Compound  Symmetry  Functional  Volume [Å³/atom]  measured
B3Nb2Zr2  C2/m  optB88-vdW  15  -
orthorhombic BeN2Si  Pna21  HSE  8  volume = 8.36 Å³/atom (diffraction)